Simulation summary

r²SCAN predicts that K2Na3H5 (space group C2/m) has a cell length a of 12.61 Å, a lattice parameter b of 3.674 Å, a lattice parameter c of 9.091 Å, a density ρ of 1.460 g cm⁻³, a mean nearest-neighbour distance of 2.406 Å and a ∠(a, c) of the conventional cell of 124.7 degrees.
PBEsol gives monoclinic CdBi₂Te₂Se₂ (space group C2) a cell length a of 8.559 Å, a lattice parameter b of 8.788 Å, a lattice parameter c of 7.054 Å, a density ρ of 7.425 g cm⁻³, a mean nearest-neighbour distance of 2.830 Å and a ∠(a, c) of the conventional cell of 127.3 degrees.
r²SCAN predicts that monoclinic BaIn₂O₄ (space group P2₁/m) has a cell length a of 6.379 Å, a lattice parameter b of 4.352 Å, a lattice parameter c of 8.089 Å, a density ρ of 6.496 g cm⁻³, a mean nearest-neighbour distance of 2.240 Å and a ∠(a, c) of the conventional cell of 101.2 degrees.
r²SCAN predicts that tetragonal MoRu₂Ni (space group P4/mmm) has a cell length a of 3.807 Å, a lattice parameter c of 3.650 Å, a density ρ of 11.20 g cm⁻³ and a mean nearest-neighbour distance of 2.637 Å.
r²SCAN predicts that sphalerite (ZnS) (-0.5% (111) biaxial strain) has a cell length a of 5.375 Å, a density ρ of 4.169 g cm⁻³, a mean nearest-neighbour distance of 2.326 Å, a shortest S–neighbor distance in the first coordination shell of 2.326 Å, a maximum first-shell bond length around sulfur of 2.330 Å and a strain component in the direction normal to (111) of 0.324 %. Experiment gives unstrained ZnS (cubic, F-43m) a = 5.41 Å (300 K). Experiment gives unstrained ZnS (β, F-43m) a density of 4.09 g/cm³ (300 K).
HSE06 predicts that trigonal RbK₅P₂ (space group P3m1) (-1.5% (0001) biaxial strain) has a cell length a of 5.630 Å, a lattice parameter c of 10.28 Å, a density ρ of 2.018 g cm⁻³, a mean nearest-neighbour distance of 3.327 Å, a shortest K–neighbor distance in the first coordination shell of 3.250 Å and a maximum first-shell bond length around potassium of 3.708 Å.
HSE06 gives tetragonal AuLiCuPSe₄ (space group I4̄) (under uniaxial strain of +1% in the [001] direction) a cell length a of 5.736 Å, a lattice parameter c of 10.92 Å, a density ρ of 5.679 g cm⁻³, a mean nearest-neighbour distance of 2.344 Å, a shortest Cu–neighbor distance in the first coordination shell of 2.427 Å and a maximum first-shell bond length around copper of 2.427 Å.
r²SCAN gives rhombohedral Ga₇NP₃As₃ (space group R3m) a cell length a of 3.841 Å, a lattice parameter c of 65.73 Å, a density ρ of 4.862 g cm⁻³ and a mean nearest-neighbour distance of 2.299 Å.
r²SCAN gives monoclinic Mg₂CdZnSe₄ (space group Cm) (+1.6% (001) biaxial strain) a cell length a of 15.73 Å, a lattice parameter b of 4.255 Å, a lattice parameter c of 7.188 Å, a density ρ of 4.269 g cm⁻³, a mean nearest-neighbour distance of 2.536 Å and a shortest Zn–neighbor distance in the first coordination shell of 2.477 Å.
r²SCAN gives monoclinic CaSbO₂Cl (space group P2₁/m) (-2% (001) biaxial strain) a cell length a of 6.323 Å, a lattice parameter b of 3.941 Å, a lattice parameter c of 7.737 Å, a density ρ of 4.087 g cm⁻³, a mean nearest-neighbour distance of 2.211 Å and a shortest O–neighbor distance in the first coordination shell of 1.965 Å.
HSE06+D3 gives trigonal AlSF (space group P3m1) a cell length a of 3.606 Å, a lattice parameter c of 5.133 Å, a density ρ of 2.241 g cm⁻³, a mean nearest-neighbour distance of 1.859 Å and a mean nearest-neighbour distance of Al of 1.653 Å.
rVV10 gives trigonal VSnS₂Se₂ (space group P3̄m1) (+2% (0001) biaxial strain) a cell length a of 3.691 Å, a lattice parameter c of 11.60 Å, a density ρ of 4.752 g cm⁻³, a mean nearest-neighbour distance of 2.595 Å, a shortest S–neighbor distance in the first coordination shell of 2.612 Å and a maximum first-shell bond length around sulfur of 2.612 Å.
HSE06 predicts that orthorhombic SrCaZnAs₂ (space group Cmc2₁) (+1.6% (100) biaxial strain) has a cell length a of 4.250 Å, a lattice parameter b of 16.93 Å, a lattice parameter c of 7.201 Å, a density ρ of 4.395 g cm⁻³, a mean nearest-neighbour distance of 2.768 Å and a shortest As–neighbor distance in the first coordination shell of 2.539 Å.
r²SCAN gives Sr4NiPtCu2P4 (space group Imm2) a cell length a of 4.034 Å, a lattice parameter b of 17.68 Å, a lattice parameter c of 6.990 Å, a density ρ of 5.695 g cm⁻³, a mean nearest-neighbour distance of 2.585 Å and a shortest P–neighbor distance in the first coordination shell of 2.212 Å.
r2SCAN+rVV10 predicts that Sn2F3Br (space group Cmcm) has a cell length a of 4.205 Å, a lattice parameter b of 13.62 Å, a lattice parameter c of 8.642 Å, a density ρ of 5.022 g cm⁻³ and a mean nearest-neighbour distance of 2.348 Å.
HSE06 gives 4H-Ge (under uniaxial strain of -2.4% in the [112̄0] direction) a cell length a of 4.006 Å, a lattice parameter c of 13.20 Å, a density ρ of 5.343 g cm⁻³, a mean nearest-neighbour distance of 2.437 Å, a shortest Ge–neighbor distance in the first coordination shell of 2.437 Å and a maximum first-shell bond length around germanium of 2.474 Å. Measurements on unstrained Ge (4-layer polytype, P63/mmc) find a = 3.99, c = 13.107 Å (powder X-ray diffraction refinement). Measurements on unstrained Ge (diamond cubic, Fd-3m) find a density of 5.323 g/cm³ (293 K).